Simulation summary

Formula  Symmetry  System  Method  Remark  Result  experimental value
B2 iron monosilicide  -  -  LAK  -  GH 123.8 GPa; VRH-averaged elastic modulus E 321.4 GPa; relative energy vs. the P213 polymorph 15.62 meV per atom; Poisson's ratio (Hill) 0.297; vL (polycrystal) 7.981 km/s; polycrystalline shear wave velocity 4.286 km/s  FeSi (P213): shear modulus = 116.5 GPa (ultrasonic interferometry with synchrotron X-rays), Young's modulus = 310 GPa
MnHgSSe  No. 156  on the lattice of HgZnSSe  PBE  -  net magnetization 1.24 Bohr magnetons per atom  -
Pb6SSe5  No. 8  -  PET-OMAD-S (machine-learned potential)  without LO-TO splitting  top zone-centre optical mode 178 1/cm  -
nitratine (NaNO3)  R-3c  +1.5% shear strain between [0001] and [11-20]  PBEsol  -  strain energy 0.151 meV per atom; shear stress 0.213 GPa  -
InSc2YN4  No. 99  -2.25% biaxial strain in the (001) plane  PET-MAD-S 1.6 (machine-learned potential)  -  lowest optical phonon frequency at Γ (imaginary shown as negative) 113.6 1/cm  -
In2Ga3AlN6  Cm  -  MACE-MPA-0 (machine-learned potential)  -  GH 76.66 GPa; VRH-averaged elastic modulus E 195.7 GPa  -
Ge2N2O  No. 44  +1.5% uniaxial strain along [010]  GLLB-SC  -  me* 0.34 m₀  -
V2Hf2Pb4O13  No. 44  -  PBE+U  -  largest single-site spin moment (m_max) 0.000 Bohr magnetons  -
51R-carborundum  No. 160  -  r2SCAN+D4  -  enthalpy of formation -0.37 eV atom⁻¹  SiC (cubic, beta, F-43m): formation enthalpy = -65.3 kJ/mol (298.15 K)
Cr3Si-type PtV3  -  +3% uniaxial strain along [001]  WC  -  computed bandgap 0.00 eV  unstrained PtV3 (A15, Pm-3n): band gap = 0 eV (a metal, no gap)
Zr2SrBaO6  No. 38  -1.5% biaxial strain in the (001) plane  LDA  -  lattice parameter along the a axis 8.117 Å; unit-cell edge length b 5.742 Å; c lattice constant 5.926 Å; density 6.053 g/cm^3; mean nearest-neighbour distance 2.165 Å; minimum distance from Zr to its nearest neighbors 2.015 Å  -
ZnCdO2  No. 156  -  MACE-MPA-0 (machine-learned potential)  without LO-TO splitting  top zone-centre optical mode 512 1/cm  -
C (carbon)  No. 69  +2% uniaxial strain along [100]  LDA  -  volume 8.5 Å³/atom  unstrained C (Fmmm): volume = 8.74 Å³/atom (diffraction)
Al2FeLa3O9  No. 123  at 8 GPa  r2SCAN  doubtful: the k-mesh, or the interpolation on it, may be too coarse  largest single-site spin moment (m_max) 3.587 Bohr magnetons  -
Zn3Cd4MgO8  No. 6  +2.4% uniaxial strain along [001]  revTPSS  doubtful: the gap is so narrow that the bands may be inverted  directionally averaged hole effective mass (harmonic mean) 0.186 m₀  -
delafossite copper indium oxide  No. 166  -  SevenNet-l3i5 (machine-learned potential)  without LO-TO splitting  top zone-centre optical mode 618 1/cm  highest zone-centre phonon = 678 cm⁻¹ (3-layer polytype, powder, Raman)